We ran r2SCAN on Ti$_2$As$_3$Se (P4mm, No. 99) and found that its bulk modulus is 114 GPa. We ran r²SCAN+rVV10 on BaZnSbH (P4/nmm) and found that its bulk modulus is 36 GPa. We ran r2SCAN on YPdIn (P-62m) and found that its bulk modulus is 95 GPa. When CoPt$_3$Bi$_8$ (P2/m, No. 10) is calculated with r²SCAN+rVV10, the bulk modulus is 93 GPa. When Sb$_4$TeS$_2$ (R-3m, No. 166) is calculated with r²SCAN+D4, the bulk modulus is 35 GPa. We ran r2SCAN on Tb$_2$IrZn (P2$_1$/m, No. 11) and found that its bulk modulus is 87 GPa. We ran r²SCAN+rVV10 on AuAsS (Pca2$_1$, No. 29) and found that its bulk modulus is 47 GPa. Experiment gives Ti2InC (P63/mmc) a bulk modulus of 148 GPa (211 MAX phase, hexagonal, powder, 300 K, high-pressure synchrotron XRD in DAC). We ran r2SCAN on Ti$_2$InC (P6$_3$/mmc, No. 194) and found that its bulk modulus is 138 GPa. When Ba$_4$SnS$_5$ (I4/m, No. 87) is calculated with r²SCAN+rVV10, the bulk modulus is 49 GPa. When KScH$_2$As$_2$O$_8$ (C2/c, No. 15) is calculated with r²SCAN+rVV10, the bulk modulus is 50 GPa. When Mg$_5$NiPt$_6$ (Immm, No. 71) is calculated with r2SCAN, the bulk modulus is 149 GPa. When LaRbS₂ (R3̄m, #166) is calculated with r2SCAN, the bulk modulus is 40 GPa. We ran r²SCAN+rVV10 on LiSn$_4$Te$_7$ (P-3m1, No. 164) and found that its bulk modulus is 32 GPa. When Fe4AlGe (F-43m) is calculated with r2SCAN, the bulk modulus is 116 GPa. We ran r2SCAN on Ba$_3$Nb$_4$O$_{12}$ (Im-3m, No. 229) and found that its bulk modulus is 192 GPa. We ran r2SCAN on Ca$_3$CoIrO$_6$ (R-3c, No. 167) and found that its bulk modulus is 133 GPa. We ran r2SCAN on AuZnGa (F-43m) and found that its bulk modulus is 98 GPa. When BiRhSe (P2$_1$3, No. 198) is calculated with r²SCAN+rVV10, the bulk modulus is 117 GPa. We ran PBEsol on Nb$_2$BN (Cmcm, No. 63) and found that its bulk modulus is 305 GPa. We ran r2SCAN on B₄DyIr₆ (P6/mmm, #191) and found that its bulk modulus is 254 GPa. We ran r2SCAN on HfFe6Ga6 (Immm) and found that its bulk modulus is 137 GPa. When Y4Sb3 (R-3m) is calculated with LDA, the bulk modulus is 64 GPa. We ran r2SCAN on Dy$_2$Tl (Pmmn, No. 59) and found that its bulk modulus is 59 GPa. We ran PBEsol on BaPtBi (P-6m2, No. 187) and found that its bulk modulus is 55 GPa. We ran r2SCAN on Na6SrBr8 (Fm-3m) and found that its bulk modulus is 18 GPa. We ran r²SCAN+rVV10 on Li4F3 (R-3m) and found that its bulk modulus is 53 GPa. When Sc$_4$SiTe$_3$ (Pm-3m, No. 221) is calculated with r²SCAN+rVV10, the bulk modulus is 75 GPa. We ran r²SCAN+rVV10 on ZnAl$_2$Te$_4$ (I-4, No. 82) and found that its bulk modulus is 37 GPa. When Sr2SiS4 (P21/m) is calculated with r2SCAN, the bulk modulus is 38 GPa. When Li$_4$YP$_2$ (R-3m, No. 166) is calculated with r²SCAN+D4, the bulk modulus is 59 GPa. When Bi4Te3 (R-3m) is calculated with r²SCAN+rVV10, the bulk modulus is 33 GPa. We ran r2SCAN on CaZr$_4$N$_5$ (I4/m, No. 87) and found that its bulk modulus is 232 GPa.